Computed values

When tetragonal LaVO4 is calculated with r²SCAN+D3, the formation energy is -3.29 eV per atom.
We ran HSE06+D3 on monoclinic C3O3N3Cl3 (space group C2/c) and found that its calculated least direct gap is 5.03 eV and its density is 1.99 g/cm³.
When monoclinic Li3Ni2RhO6 (space group C2) is calculated with r²SCAN+U, the net magnetic moment is 0.17 μB per atom.
When orthorhombic Li2MgH4 (space group Pbam) is calculated with DFT (r2SCAN), the formation energy is -0.36 eV per atom.
We ran DFT (r2SCAN) on orthorhombic PbBiFeSe4 (space group Imm2) and found that its net magnetic moment is 0.00 μB per atom.
When tetragonal YMn4Au3 (space group P4/nmm) is calculated with DFT (r2SCAN), the density is 10.44 g/cm³, the energy above competing phases is 97 meV/atom, the cohesive energy is 3.81 eV/atom and the states at Fermi level is 0.50 per eV per atom.
When orthorhombic BaHgSe2 (space group Pmc21) is calculated with HSEsol, the calculated least direct gap is 1.59 eV, the calculated band gap with spin-orbit coupling is 1.44 eV, the density is 6.76 g/cm³ and the energy above competing phases is -8 meV/atom. Experimentally, it has a band gap of 1.56 eV (optical diffuse reflectance spectroscopy).
We ran DFT (r2SCAN) on TlAuF4 (space group P4/m) and found that its net magnetic moment is 0.00 μB per atom.
When Li4(PO4)Br (space group P4/nmm) is calculated with DFT-PBE, the calculated least direct gap is 5.48 eV.
We ran DFT-PBE on Cs2SrMgBi2 (space group Pccm) and found that its density is 4.85 g/cm³, its energy above competing phases is 16 meV/atom and its cohesive energy is 2.19 eV/atom.
We ran r²SCAN+U+rVV10 on hexagonal CsMnCl3 (space group P63/mmc) and found that its density is 3.52 g/cm³ and its energy above competing phases is -19 meV/atom. In experiments on CsMnCl3 (CsMnCl3 I (rhombohedral, 9-layer), R-3m), the density is 3.48 g/cm³ (immersion).
When cubic Rb2SeCl6 (space group Fm-3m) is calculated with DFT (r2SCAN), the formation energy is -1.33 eV per atom.
We ran DFT-PBE on MnPdGa (space group P63/mmc) and found that its formation energy is -0.32 eV per atom.
We ran hybrid DFT (HSE06) on rhombohedral KCa2Cd2P3 (space group R-3m) and found that its calculated least direct gap is 1.28 eV.
When Pb2HgCl6 (space group P-1) is calculated with hybrid DFT (HSE06), the calculated least direct gap is 4.09 eV.
When cubic perovskite KMnF3 (space group Pm-3m) is calculated with r²SCAN+U, the gain of the lowest order found, collinear or not, over the try's own is 0.0 meV per magnetic atom, the gain of a non-collinear order with the crystal held is 0.0 meV per magnetic atom, the gain of a non-collinear order over the lowest collinear one is 0.0 meV per magnetic atom, the gain of a non-coplanar order over the lowest flat or collinear one is 0.0 meV per magnetic atom, the lead of the lowest order, collinear or not, over parallel spins is 33 meV per magnetic atom and the magnetisation with spins free to turn is 0.00 T.